rev-vdW-DF2 gives SnCdSSe (P6₃mc, #186) a volume of 29.8 Å³/atom.

MS-PBEl predicts that PbBe₃S₄ (P4̄3m, #215) has a volume of 19.2 Å³/atom.

In the lab, WO3 (P21/c) shows a volume of 13.24 Å³/atom (diffraction). DFT (r2SCAN) gives WO₃ (tungsten trioxide) (P4̄2₁m, #113) a volume of 14.0 Å³/atom.

DFT (PBEsol) gives Cu₃Pd₈ (C2/m, #12) a volume of 13.8 Å³/atom.

DFT (r2SCAN) gives AuMo₃ (Pm3̄n, #223) a volume of 15.9 Å³/atom.

rigid-ion Morse (force field) predicts that TiSnO4 (I-4m2) has a volume of 12.3 Å³/atom.

PET-OMat-S (machine-learned potential) gives Pt₂LaSrP₂ (P3̄m1, #164) (+2% equibiaxial strain in (0001)) a volume of 22.3 Å³/atom.

CHGNet 0.3.0 (machine-learned potential) predicts that W₄BC (P2/c, #13) (+1.5% equibiaxial strain in (100)) has a volume of 13.2 Å³/atom.

SCAN+rVV10 gives FeMoV₆ (Cmmm, #65) a volume of 12.8 Å³/atom.

DFT (r2SCAN) gives Pt₂PdBaO₆ (Cmmm, #65) a volume of 13.0 Å³/atom.

DFT (PBEsol) gives Gd₂B₃C₂ (Cmmm, #65) (+0.75% strain applied along the [001] axis) a volume of 12.1 Å³/atom.

DFT (r2SCAN) predicts that In₃Ca (Pm3̄m, #221) has a volume of 25.8 Å³/atom.

When GaRu (Pm-3m) is measured, the volume is 13.64 Å³/atom (diffraction). DFT (r2SCAN) gives GaRu (Immm, #71) a volume of 14.2 Å³/atom.

SevenNet-0 (machine-learned potential) predicts that delafossite CoPtO₂ has a volume of 10.6 Å³/atom.

DFT (PBEsol) gives WTa₃B₃ (R3m, #160) (under 3 GPa) a volume of 12.5 Å³/atom.

DFT (r2SCAN) predicts that Cd₂GeSe₄ (Fmm2, #42) has a volume of 28.8 Å³/atom.

WC gives GaCuAu₂ (P4/mmm, #123) a volume of 15.5 Å³/atom.

MACE-MPA-0 (machine-learned potential) gives RuAgNaCl₆ (P312, #149) a volume of 26.5 Å³/atom.

hybrid DFT (HSE06) gives GaTi₂N MAX phase (+0.75% strain applied along the [0001] axis) a volume of 12.8 Å³/atom.

DFT (r2SCAN) predicts that ZnCdSeTe (Cc, #9) has a volume of 28.5 Å³/atom.

DFT (PBEsol) predicts that Sn₄AuP₂ (C2/m, #12) has a volume of 24.2 Å³/atom.

HSE12s gives CoTa₇ (Im3̄m, #229) a volume of 17.1 Å³/atom.

DFT (r2SCAN) gives Au₄B (R3̄m, #166) (-1.6% equibiaxial strain in (0001)) a volume of 16.1 Å³/atom.

PET-OMAD-S (machine-learned potential) gives Sc₂AsSb (R3̄m, #166) (+1.5% equibiaxial strain in (101̄0)) a volume of 22.3 Å³/atom.